First-principles data

We ran r2SCAN+D3(BJ) on pyrite iridium oxide and found that its volume is 10 Å^3/atom. As measured, IrO2 (P42/mnm) has a volume of 10.68 Å³/atom (diffraction). We ran MACE-MPA-0 (machine-learned potential) on Al₂LiNaO₄ (space group Pc) ((100) biaxial strain, ε = +2%) and found that its volume is 12 Å^3/atom.